DFT results

YSc2AlN4 [I4/mmm] by SevenNet-l3i5 (machine-learned potential) -> C44 124.5 GPa, Hill-averaged Poisson ratio 0.233, longitudinal sound velocity vl (polycrystalline) 8.645 km/s, transverse wave speed cT in a polycrystalline solid 5.103 km/s, θD^el 740.1 K
MnHfSi [Cmcm] by DFT-PBEsol -> E_f -0.73 eV/atom
lithium hexafluoromanganate(IV) (Li2MnF6) [Cmmm] by DFT-PBEsol -> calculated density 3.115 g/cc, mean nearest-neighbour distance 1.808 Å, lattice parameter a 6.241 Å, b-axis length 6.877 Å, c lattice constant 9.083 Å
zirconium disulfide (ZrS2), freestanding sheet, -0.75% biaxial strain in its plane by SevenNet-l3i5 (machine-learned potential) -> lowest zone-center optical phonon frequency (negative if imaginary) 162.3 cm⁻¹
tin carbide (SnC) [P6_3mc] by HSE06@PBE -> calculated bandgap energy 1.60 eV
Cu3Au-type PaIr3, -2.4% biaxial strain in the (001) plane by DFT-r2SCAN -> calculated density 20.55 g/cc, mean nearest-neighbour distance 2.804 Å, minimum first-shell distance around Pa 2.804 Å, d_max from Pa to its first coordination shell 2.870 Å, relative change in the (001) interplanar spacing 2.129 %
BiYO2Te [I4mm] by PBE+D3(BJ) -> lattice parameter a 3.940 Å, c lattice constant 12.47 Å, calculated density 7.849 g/cc, mean nearest-neighbour distance 2.493 Å, minimum first-shell distance around Te 3.369 Å, d_max from Te to its first coordination shell 4.341 Å
ordered Mg0.5Zn0.5SnO3 [Pm], +0.5% uniaxial strain along [010] by PET-OMAD-S (machine-learned potential) -> volume per atom 11.8 Å³ per atom
In2AlP3 [P3m1] by r2SCAN+rVV10 -> volume per atom 23.7 Å³ per atom
ordered In0.5Al0.5Sb [P-4m2], at 4 GPa by DFT-PBEsol (remark: without LO-TO splitting) -> highest optical phonon frequency at Γ 330 cm⁻¹
Na2LiF3 [P-3m1] by GW (G0W0 from PBE) -> calculated smallest valence-to-conduction band gap at the same k-point 10.84 eV
BiAs3Se3Te3, freestanding sheet by DFT-r2SCAN (remark: doubtful) -> effective mass of electrons 0.13 m₀
Pb3GeSSe2Te, freestanding sheet by DFT-r2SCAN (remark: doubtful) -> ionisation energy 4.74 eV
Li3Bi [P63/mmc] by DFT-PBE -> effective mass of electrons 0.28 m₀
NaSn2As2 [R-3m], at 1 GPa by DFT-PBEsol -> calculated bandgap energy 0.00 eV [experiment: NaSn2As2 (R-3m) at ambient pressure: band gap 0 eV (metallic, no gap)]
TaNb3As2P2 [Pmm2], -1.2% uniaxial strain along [001] by AM05 -> volume per atom 16.3 Å³ per atom
SnMoSe4 [P-3m1] by rev-vdW-DF2 (remark: doubtful) -> N(E) within ~0.2 eV of EF 0.296 states/eV per atom
Nb6PtPd [P4/mmm], +0.5% biaxial strain in the (110) plane by DFT-PBE -> relative change in the (110) interplanar spacing -0.518 %
BaTiO3 [Amm2], +1.5% uniaxial strain along [100] by DFT (LDA) -> calculated smallest valence-to-conduction band gap at the same k-point 2.607 eV [experiment: unstrained BaTiO3 (tetragonal, P4mm): smallest direct gap 3.13 eV (single crystal, 298 K, from k^2 extrapolation, optical absorption edge)]
monoclinic sodium manganese dioxide by DFT-PBEsol (remark: doubtful) -> hole conductivity effective mass (directional harmonic mean) 3.372 m₀, maximum atom-resolved spin moment 3.084 μB [experiment: ordered moment 2.92 μB (for Mn, neutron powder diffraction)]
Sr2HfSnO6 [P4/m], at 12 GPa by HSE06@PBE -> calculated smallest valence-to-conduction band gap at the same k-point 6.442 eV
Hf3SnO8 [P-4m2] by HSE06@PBE -> calculated bandgap energy 4.18 eV
Ti4CrN5 [I4/m] by DFT-PBEsol -> volume per atom 9.1 Å³ per atom
Bi2Te2Se, freestanding sheet, +1% biaxial strain in its plane by HSE06@PBE -> calculated bandgap energy 1.29 eV
ordered CoAl0.5Ga0.5 [Fm-3m], on the lattice of Co2MnGa by DFT-PBEsol -> C44 146.6 GPa, maximum atom-resolved spin moment 0.000 μB, Hill-averaged Poisson ratio 0.288, longitudinal sound velocity vl (polycrystalline) 6.632 km/s, transverse wave speed cT in a polycrystalline solid 3.620 km/s, θD^el 537.6 K
Al3P2As [P3m1] by PET-MAD-S 1.6 (machine-learned potential) -> lowest zone-center optical phonon frequency (negative if imaginary) 80.15 cm⁻¹
dhcp iron [P6_3/mmc] by DFT-PBE (remark: doubtful) -> N(E) within ~0.2 eV of EF 1.603 states/eV per atom, ⟨vF⟩ 2.877 10⁵ m/s
ordered WSe1.5Te0.5, freestanding sheet by DFT-HSE06 (remark: doubtful) -> ionisation energy 5.14 eV
PbSrF2I2 [R-3m], on the lattice of BaSrF2I2 by DFT-PBEsol -> mean nearest-neighbour distance 2.876 Å, mean Pb-site bond distance (CN = 6) 3.182 Å
NiAs-type nickel(II) telluride by DFT-r2SCAN -> lowest zone-center optical phonon frequency (negative if imaginary) 93.86 cm⁻¹
β-lithium metatitanate, +2% biaxial strain in the (100) plane, other dimensions held by rigid-ion Morse (force field) -> strain energy 5.712 meV/atom, mean biaxial stress (tension positive) 4.740 GPa
ordered Ge0.1Si0.9 [I-4] by PET-OMat-S (machine-learned potential) -> volume per atom 20.7 Å³ per atom